Simulation summary

At the DFT-PBEsol level, L12 NbRh3 shows a mass per unit volume of 11.74 g/cm³, an average nearest-neighbor distance of 2.718 Å, a cell length a of 3.844 Å and a mean bond length between the Rh site and its 12 nearest neighbours of 2.718 Å. Experiment gives NbRh3 (Pm-3m) a = 3.857 Å (diffraction). According to DFT-r2SCAN, trigonal TiW3Al2C2 [P3m1] has a mean atomic volume of 13.2 Å³/atom. At the PET-OMAD-S (machine-learned potential) level, half-Heusler TiNiGe [F-43m] shows a polycrystalline longitudinal sound velocity of 6.173 km/s, a vt (polycrystal) of 3.486 km/s and a Debye temperature from elastic constants of 472.5 K. At the DFT-PBEsol level, rock-salt PbTe [Fm-3m] shows a Poisson's ratio (Voigt–Reuss–Hill average) of 0.249, a polycrystalline longitudinal sound velocity of 3.124 km/s, a vt (polycrystal) of 1.806 km/s and a Debye temperature from elastic constants of 185.3 K. Experiment gives it a Poisson's ratio of 0.28 (300 K, ultrasonic pulse-echo), a longitudinal speed of sound of 2910 m/s (rock-salt, ultrasonic), a transverse speed of sound of 1610 m/s (rock-salt, ultrasonic) and a Debye temperature of 127 K (NaCl type, 298 K, diffraction, X-ray Debye-Waller factors). According to DFT-PBEsol, diamond-cubic Ge [Fd-3m] has a Voigt–Reuss–Hill shear modulus of 48.16 GPa, an E_VRH of 116.9 GPa, a C11 of 115.2 GPa, a C12 of 44.25 GPa, a C44 of 59.08 GPa and a Poisson's ratio (Voigt–Reuss–Hill average) of 0.213. Experimentally, it has a shear modulus of 53.82 GPa (298 K, quasi-isotropic), a Young's modulus of 141 GPa (orientation average), a C11 of 128.5 GPa, a C12 of 48.2 GPa (single crystal), a C44 of 67.2 GPa (single crystal) and a Poisson's ratio of 0.26 (296 K). At the PET-OMAD-S (machine-learned potential) level, rock-salt CaO [Fm-3m] shows a K0 of 110 GPa. In experiments on CaO (Fm-3m), the bulk modulus is 112 GPa (298 K, isothermal). At the PET-OMAD-S (machine-learned potential) level, tetragonal LiBeAs [P4/nmm] shows a mean atomic volume of 14.1 Å³/atom. Experiment gives LiBeAs (P4/nmm) a volume of 14.57 Å³/atom (diffraction). According to DFT-PBE, tetragonal ordered Sn0.5Ge0.25Si0.25 [P-4m2] has a mean atomic volume of 28.8 Å³/atom.